DFT results

[DFT (r2SCAN)] ScRh4CuIn2 (P4/mmm) (remark: metallic, and in good metals electrons carry most of the heat): bulk over shear modulus = 2.46, longitudinal sound speed = 5.18 km/s, transverse sound speed = 2.66 km/s, mean sound speed = 2.98 km/s, Debye temperature = 356 K, minimum lattice thermal conductivity = 0.94 W/(m K)
[DFT (r2SCAN)] Al3CuSc2 (#166): nearest neighbours (Cu–Al) = 2.59 Å, nearest neighbours (Sc–Al) = 3.02 Å
[r2SCAN+U+rVV10] Fe2SrCsBr8 (#2): mean Bader basin volume (Cs) = 39.6 Å³, mean Bader basin volume (Sr) = 20.0 Å³, mean Bader basin volume (Fe) = 13.5 Å³, mean Bader basin volume (Br) = 40.8 Å³
[r2SCAN+U+rVV10] Fe2LiKI8 (#12): quadrupole coupling size (Li) = 0.027 MHz, highest NQR line (Li) = 0.015 MHz, field gradient Vzz (Fe) = -1.43 ×10²¹ V/m², field gradient's asymmetry (Fe) = 0.18
[DFT (r2SCAN)] LaV2O6(IO3) (Pbcm): energy above hull = 0.0 meV/atom, cohesive energy = 5.34 eV/atom, density = 4.49 g/cm³, formation energy with spin-orbit coupling = -2.255 eV/atom
[DFT (r2SCAN)] Sn5GaMn6Hf (#187): volume = 18 Å³/atom
[r2SCAN+rVV10] SrRhSn (P4/nmm): formation energy = -0.7 eV/atom
[r2SCAN+rVV10] Zn(NO3)2·2H2O (#14): volume = 9 Å³/atom [experiment: volume = 9.81 Å³/atom (diffraction)]
[DFT (r2SCAN)] In2Mg6Sr (#123): electrons per atom (filled shells, In 5s) = 1.5, band centre from the Fermi level (filled shells, In 5s) = -5.59 eV, electrons per atom (filled shells, In 5p) = 3.4, band centre from the Fermi level (filled shells, In 5p) = -1.88 eV
[r2SCAN+rVV10] SnMgAg2Te4 (#82): electron density of states mass = 0.15 m_e, effective density of conduction states at 300 K = 1.5e+18 per cm³, distance to the next conduction band = 1.35 eV, hole mass = 0.57 m_e, hole density of states mass = 0.72 m_e, effective density of valence states at 300 K = 1.5e+19 per cm³
[DFT (r2SCAN)] Ti2Se3 (#11): resistivity times mean free path along worst axis = 348 ×10⁻¹⁶ Ω m²
[hybrid DFT (HSE06)] Ag3TlCs2Cl6 (#123): calculated least direct gap = 3.25 eV, calculated band gap with spin-orbit coupling = 1.98 eV, calculated least direct gap with spin-orbit coupling = 3.24 eV
[DFT (r2SCAN)] RhBaO2 (#63): elastic constant (C11) = 143 GPa, elastic constant (C12) = 57.9 GPa, elastic constant (C13) = 22.8 GPa, elastic constant (C22) = 153 GPa, elastic constant (C23) = 45.2 GPa, elastic constant (C33) = 184 GPa
[r2SCAN+rVV10] Nb2TiTe2Se4 (#8): states at Fermi level with spin-orbit coupling = 0.38 per eV per atom
[DFT (r2SCAN)] Sc6AsP2S3 (#12): reflectance (450 nm) = 31 %, reflectance (550 nm) = 26 %, reflectance (633 nm) = 22 %, reflectance (650 nm) = 21 %
[DFT (r2SCAN)] MgRu2Ge (Cmcm): volume = 15 Å³/atom